Simulation summary

[DFT-r2SCAN] wurtzite InP (P63mc), -2.4% uniaxial strain along [11-20], other dimensions held (remark: without LO-TO splitting): highest-frequency Γ mode without LO–TO splitting = 341 cm-1; vs experiment: InP (F-43m): highest zone-centre phonon 304 cm⁻¹ (at room temperature, by Raman scattering, on a single crystal)